With DFT (PBEsol), we obtain for Si3Ge2Sn (space group P3m1) (+2.4% biaxial strain in the (10-10) plane) a lattice constant c of 10.14 Å, a calculated density of 4.055 g/cc, a mean nearest-neighbour distance of 2.450 Å, a distance from germanium to the closest atom in its first coordination shell of 2.440 Å, a largest Ge–ligand distance in the first coordination shell of 2.574 Å and a (10$\bar{1}$0) out-of-plane strain of -1.697 %.
Calculations on YNi$_2$Si$_2$ (space group I4/mmm, tetragonal) (uniaxially strained by +0.8% along [100]) with DFT (PBEsol) yield a lattice constant c of 9.432 Å, a calculated density of 5.952 g/cc, a mean nearest-neighbour distance of 2.430 Å, a distance from yttrium to the closest atom in its first coordination shell of 3.035 Å, a largest Y–ligand distance in the first coordination shell of 3.083 Å and a mean transverse strain ε$_{trans}$ of -0.203 %. As measured, unstrained YNi2Si2 (I4/mmm) has a = 3.963, c = 9.544 Å (powder X-ray diffraction).
With DFT (PBE), we obtain for SmPd2Ga2 (space group I4/mmm) (-2.4% uniaxial strain along [100]) a lattice constant c of 10.98 Å, a calculated density of 8.571 g/cc, a mean nearest-neighbour distance of 2.679 Å, a distance from palladium to the closest atom in its first coordination shell of 2.534 Å, a largest Pd–ligand distance in the first coordination shell of 2.549 Å and a mean transverse strain ε$_{trans}$ of 0.914 %. Measurements on unstrained SmPd2Ga2 (I4/mmm) find a = 4.217, c = 10.414 Å (298 K, diffraction).
With PBE+D3(BJ), we obtain for AuHO (space group Aem2, orthorhombic) (under biaxial strain of -1.6% in the (100) plane) a lattice constant c of 5.599 Å, a calculated density of 9.540 g/cc, a mean nearest-neighbour distance of 1.363 Å, a distance from hydrogen to the closest atom in its first coordination shell of 0.988 Å and a largest H–ligand distance in the first coordination shell of 0.988 Å.
Calculations on PtTe (space group R$\bar{3}$m, rhombohedral) (under biaxial strain of -1.2% in the (10$\bar{1}$0) plane) with r2SCAN+D3(BJ) yield a lattice constant c of 19.91 Å, a calculated density of 11.92 g/cc, a mean nearest-neighbour distance of 2.593 Å, a distance from platinum to the closest atom in its first coordination shell of 2.593 Å, a largest Pt–ligand distance in the first coordination shell of 2.728 Å and a (10$\bar{1}$0) out-of-plane strain of 1.047 %. As measured, unstrained PtTe (R-3m) has a = 3.958, c = 19.819 Å (295 K, powder X-ray diffraction).
With DFT (PBEsol), we obtain for ordered Sn$_{0.25}$Si$_{0.75}$ (space group P$\bar{3}$m1, trigonal) (under biaxial strain of -1% in the (10$\bar{1}$0) plane) a lattice constant c of 13.20 Å, a calculated density of 3.671 g/cc, a mean nearest-neighbour distance of 2.402 Å, a distance from silicon to the closest atom in its first coordination shell of 2.342 Å, a largest Si–ligand distance in the first coordination shell of 2.579 Å and a (10$\bar{1}$0) out-of-plane strain of 0.648 %.
Calculations on Re2SSe2Te (space group P3m1) with PBE+D3(BJ) (remark: doubtful) yield a lattice constant c of 12.73 Å.
Calculations on AgLiS (space group Cmcm, orthorhombic) with DFT (LDA) (remark: doubtful) yield a lattice constant c of 7.110 Å.